- MnSnS3 (P21/m), collinear AFM, moments changing sign from one (010) plane to the next: HSEsol computed VBM–CBM gap 0.20 eV
- cubic CaF2, (110)-plane biaxial strain: -1.5%: DFT (PBEsol) computed VBM–CBM gap 7.29 eV; vs observed: unstrained CaF2 (Fm-3m): band gap 12.0 eV
- LiMnI4 (P2/m): rev-vdW-DF2 computed VBM–CBM gap 0.00 eV
- ordered Hf0.625Zr0.375N (P2/m): DFT (PBEsol) computed VBM–CBM gap 0.00 eV
- Zr2As2Te (Immm): HSE12 computed VBM–CBM gap 0.00 eV
- Ti5Cu3 (P4/mmm): DFT (PBEsol) computed VBM–CBM gap 0.00 eV
- D03 Cu3Sn, at p = 16 GPa: hybrid DFT (HSE06) computed VBM–CBM gap 0.00 eV; vs observed: Cu3Sn (Cmcm) at ambient pressure: band gap 0 eV (metallic, no gap)
- Ni2CuS6 (C2/m), on the lattice of Ni2CuSe6: r2SCAN+D3(BJ) computed VBM–CBM gap 0.00 eV
- Pb4As2O (I4mm), in the Ba4As2O lattice: hybrid DFT (HSE06) computed VBM–CBM gap 0.52 eV
- ordered Mg0.75Zn0.25S0.25Te0.25Se0.5 (Amm2): B1WC computed VBM–CBM gap 1.80 eV
- Hf2SnSe4Te2 (C2/m), in the Hf2TiSe4Te2 lattice: DFT-LDA computed VBM–CBM gap 0.00 eV
- C6H16I2N2Pd (C2/c), at 3 GPa: hybrid DFT (HSE06) computed VBM–CBM gap 2.65 eV
- quaternary Heusler MnFeCoGa, +1.5% (001) biaxial strain, out-of-plane dimension fixed: DFT (PBEsol) computed VBM–CBM gap 0.00 eV
- Si2Te (Cmcm): DFT (r2SCAN) computed VBM–CBM gap 0.00 eV
- ScNiBi2 (P4/nmm), in the GdNiBi2 lattice: PBEsol+SOC computed VBM–CBM gap 0.00 eV
- Sr2Pt6Si (C2/m), +1.5% uniaxial strain along [100]: hybrid DFT (HSE06) computed VBM–CBM gap 0.00 eV
- In2Ga4AlAs7 (R3m): HLE17 computed VBM–CBM gap 0.16 eV
- Ti2NbMoS8 (Pmm2), uniaxial strain ε = +2% along [100]: hybrid DFT (HSE06) computed VBM–CBM gap 0.00 eV
- MgCl2, sheet: DFT (r2SCAN) computed VBM–CBM gap 7.06 eV
- Ti3NbMn4 (Pmmm), strained +6.75% in shear between [010] and [100]: v2-sregTM computed VBM–CBM gap 0.00 eV
- C14H8O2 (P21/c), at p = 0.5 GPa: HSE06+D3 computed VBM–CBM gap 3.23 eV
- KAgO2 (Pmmm): hybrid DFT (HSE06) computed VBM–CBM gap 2.34 eV
- PtPd3Ge4 (Pm), strained +1.12% in shear between [100] and [010]: DFT (PBEsol) computed VBM–CBM gap 0.00 eV
- SnV2S6 (C2/m), collinear AFM, moments changing sign from one (010) plane to the next: OFR2 computed VBM–CBM gap 0.00 eV
- Ga3AsTe3 (R3m): BLYP computed VBM–CBM gap 0.00 eV
- ZrS (P4/nmm), uniaxial strain ε = +2% along [100]: hybrid DFT (HSE06) computed VBM–CBM gap 0.00 eV; vs observed: unstrained ZrS (NaCl type, Fm-3m): band gap 0 eV (a metal, no gap)
- Ca2ScO3F (P4/nmm): GW (G0W0 from r2SCAN) computed VBM–CBM gap 5.43 eV
- CsScMnI6 (P312), (0001)-plane biaxial strain: -3%: hybrid DFT (HSE06) computed VBM–CBM gap 3.14 eV
- Mg2ZrTaN4 (Imma), Imma atomic arrangement with 62% mixed pairs: hybrid DFT (HSE06) computed VBM–CBM gap 0.00 eV
- AgLi2InF6 (R3): evGW0@r2SCAN computed VBM–CBM gap 5.84 eV
- Zr3TaAu8 (Immm), on the lattice of TaNb3Au8: hybrid DFT (HSE06) computed VBM–CBM gap 0.00 eV
- Sn2ZrSe5Te (P3m1), in the Sn2TiSe5Te lattice: rev-vdW-DF2 computed VBM–CBM gap 0.00 eV